DFT results

In2AlP2Sb [I-4m2, tetragonal], +1.5% (001) biaxial strain by HSE06@PBE -> calculated smallest valence-to-conduction band gap at the same k-point 0.868 eV
ordered CdSe0.5Te0.5 [Pmn21, orthorhombic], strained +2.25% in shear between [001] and [100] by DFT (LDA) (remark: doubtful: the gap is so narrow that the bands may be crossed or inverted) -> calculated smallest valence-to-conduction band gap at the same k-point 0.113 eV
MgZnO2 [R-3m], +3% uniaxial strain along [11-20], other dimensions held by PBE0 -> calculated smallest valence-to-conduction band gap at the same k-point 4.605 eV [measured: MgZnO2 (alloy, P63mc): band gap 4.5 eV (film)]
tin tungsten oxide SnWO5 [Pm, monoclinic], -0.8% (001) biaxial strain by DFT-r2SCAN -> calculated smallest valence-to-conduction band gap at the same k-point 1.596 eV